First-principles data

formula, space group, system, experiment, method, remark, result
tetragonal NiAgIr2, P4/mmm, on the lattice of NiAgCu2, -, LDA, doubtful, average Fermi velocity 3.538 10⁵ m/s
cubic boron arsenide, F-43m, +2.4% biaxial strain in the (001) plane, unstrained BAs (F-43m): volume = 13.63 Å³/atom (diffraction), PET-OMat-S (machine-learned potential), -, average volume per atom 14.5 Å³/atom